First-principles data

- In2O3 (C2/m): revPBE formation energy -1.3 eV per atom; vs expt.: In2O3 (C-M2O3 type, Ia-3): formation enthalpy -926 kJ/mol (298 K)
- YAlPAs (Pmm2): PET-OMat-S (machine-learned potential) formation energy -0.7 eV per atom
- CoAgTe4 (P21/c): PBEsol formation energy -0.1 eV per atom
- Lu2ScGa9 (P-3m1): PBEsol (remark: doubtful: it includes the strain energy of another functional's geometry) formation energy -0.5 eV per atom
- chalcopyrite MgSiN2: r2SCAN (remark: doubtful: it includes the strain energy of another functional's geometry) formation energy -1.3 eV per atom
- GdYCo4B4 (P4/mmm): PBE+U formation energy -0.5 eV per atom
- CoCu (Pmmn): PBE (remark: doubtful: it includes the strain energy of another functional's geometry) formation energy 0.1 eV per atom
- InTlBi2 (P3m1): PBE formation energy 0.1 eV per atom
- LiCuCl2 (P3m1): PBE formation energy -1.1 eV per atom
- TlInP2 (P4/mmm): LDA formation energy 0.2 eV per atom
- Pb7S4Se3 (R-3m), R-3m order with 14% unlike pairs: PET-OMat-S (machine-learned potential) formation energy -0.6 eV per atom
- GaAlNAs (P3m1): PBE formation energy -0.2 eV per atom
- RuCoNi2Si8 (Cm): PET-OMat-S (machine-learned potential) formation energy -0.4 eV per atom
- MnCoC2O6 (R-3): r2SCAN+rVV10 (remark: doubtful: it includes the strain energy of another functional's geometry) formation energy -1.6 eV per atom
- Mg3SSe2 (Imm2): PET-MAD-S 1.6 (machine-learned potential) formation energy -1.5 eV per atom
- CoSb2 (Pa-3): PBEsol formation energy -0.1 eV per atom; vs expt.: CoSb2 (P21/c): formation enthalpy -54 kJ/mol (298 K)
- AsTe (P63/mmc), started as wurtzite: PBEsol formation energy 0.3 eV per atom
- Li2YTe2F (Cmmm): PBE formation energy -1.7 eV per atom
- La2ScLuO6 (P4/mmm): PBE formation energy -3.3 eV per atom
- NaBiSn2O6 (P4mm): MACE-MPA-0 (machine-learned potential) formation energy -1.6 eV per atom
- InGa5AsSb5 (Pmm2): PET-OMat-S (machine-learned potential) formation energy -0.1 eV per atom
- TaNbO4 (P-421m): PBE (remark: doubtful: it includes the strain energy of another functional's geometry) formation energy -2.6 eV per atom
- LiYF4 (R-3m): r2SCAN (remark: doubtful: it includes the strain energy of another functional's geometry) formation energy -3.9 eV per atom
- Sc2GaN3 (P3m1): SevenNet-l3i5 (machine-learned potential) formation energy -1.2 eV per atom
- Zn2Ta2CrO8 (C2/c): PBE+U formation energy -2.6 eV per atom
- TaTiS2Se2 (P3m1): PET-OMat-S (machine-learned potential) (remark: doubtful: it includes the strain energy of another functional's geometry) formation energy -1.0 eV per atom
- ZrSiO4 (P321): PBE formation energy -2.9 eV per atom; vs expt.: ZrSiO4 (I41/amd): formation enthalpy -2024 kJ/mol, or -3.496 eV/atom (298 K, NIST-JANAF thermochemical tables)
- Pb3GeSi6 (R3m): PBE formation energy 0.4 eV per atom
- Li2NF (P-6m2): r2SCAN+D3(BJ) (remark: doubtful: it includes the strain energy of another functional's geometry) formation energy -1.8 eV per atom
- Pt3Pd2Ni3Si4 (Pm): PBE formation energy -0.6 eV per atom
- AlB4N5 (R3m): PBE formation energy -1.0 eV per atom
- Y3In4N7 (C2/m): PET-OMat-S (machine-learned potential) formation energy -0.6 eV per atom